DFT results

The (010) face of ordered AlP₀.₇₅As₀.₂₅ (Cm, #8) (7.9 Å film) was studied in PW91, where its calculated energy gap equals 1.41 eV.
A substitutional nickel impurity at the iridium site in Al-Ir compound Al₂Ir (P4/mmm, #123) (1 in 8) was studied in DFT-PBE, where its substitution energy E_sub equals 0.82 eV.
the scandium aluminum indium nitride Sc₅AlIn₂N₈ (P2, #3) was studied in PET-MAD-S 1.6+D3(BJ) (machine-learned potential), where its E_form equals -1.59 eV per atom.
A sheet of Hf3S5Te was studied in DFT-HSE06, where its VBM depth below vacuum equals 5.53 eV.
Within DFT-r2SCAN, the (112̄0) face of yttrium gallium indium nitride Y₂GaInN₄ (R3̄m, #166) (6.7 Å film) is found to have a VBM depth below vacuum of 3.64 eV.
Within DFT-PBEsol, the La-Fe-Ni compound LaFeNi₄ (P6̄m2, #187) is found to have a density of states within about 0.4 eV of the Fermi energy of 1.071 states/eV per atom, a spin polarization near EF of -48.42 % and a maximum site-projected spin moment of 2.544 μB. In experiments on LaFeNi4 (alloy, P6/mmm), the ordered moment is 2.11 μB (for Fe, 20 K, neutron powder diffraction).
Within PBE+D3(BJ), a (112̄0) thin film of AlBN₂ (about 9 Å thick ({110} on the underlying cubic axes)) is found to have a VBM depth below vacuum of 5.01 eV.
Within revTPSS, the yttrium scandium aluminum nitride YSc₃AlN₅ (Cm, #8) (remark: doubtful: it includes the strain energy of another functional's geometry) is found to have an E_form of -1.68 eV per atom.
Within PBEsol+D3(BJ), Ge substituting for Al in InAl3As4 (P-43m) (1 in 12) (remark: doubtful: it includes the strain energy of another functional's geometry) is found to have a substitution energy E_sub of 1.72 eV.
Within DFT (LDA), the Fe-Pt-Co-Ni compound Fe₂Pt₈Co₅Ni (I4̄2m, #121) is found to have a calculated energy gap of 0.00 eV.
Within DFT-PBE, the (110) face of magnesium oxide MgO (9.0 Å film) is found to have an electron affinity (EA) of 2.64 eV. In the lab, MgO (rocksalt, Fm-3m) shows an electron affinity of 0.85 eV (300 K).
Within DFT-r2SCAN, the (100) face of cadmium zinc telluride CdZn₂Te₃ (I4̄m2, #119) (11.0 Å film) is found to have an electron affinity (EA) of 3.47 eV.
The (010) face of gallium aluminum arsenide Ga₂AlAs₃ (Imm2, #44) (6.0 Å film) was studied in DFT (LDA), where its VBM depth below vacuum equals 5.46 eV.
The (001) face of NaCl-type SnSb (9.1 Å film) was studied in DFT-PBEsol, where its calculated energy gap equals 0.00 eV. In the lab, bulk SnSb (alloy, R-3m) shows a band gap of 0 eV (metallic, no gap).
GeO₂ (P6₃/mmc, #194) was studied in DFT-HSE06, where its calculated energy gap equals 4.93 eV. Experimentally, GeO2 (rutile, P42/mnm) has an optical gap of 5.35 eV (direct-allowed transition).
Within DFT-PBE, the (111) face of Al (11.6 Å film) is found to have an E_surf of 0.91 J/m². When Al (fcc, Fm-3m) is measured, the mean surface energy is 1.169 J/m² (polycrystal, ultrasonic measurement).